| formula | symmetry | functional | remark | maximum zone-center phonon frequency (no LO-TO splitting) [cm⁻¹] | expt. |
|---|---|---|---|---|---|
| LiI | Fm-3m | HSEsol | without LO-TO splitting | 143 | LiI (Fm-3m): highest zone-centre phonon = 144 cm⁻¹ (film, far-infrared transmission) |
| WCo3 | P-6m2 | DFT (r2SCAN) | has imaginary modes; without LO-TO splitting | 235 | - |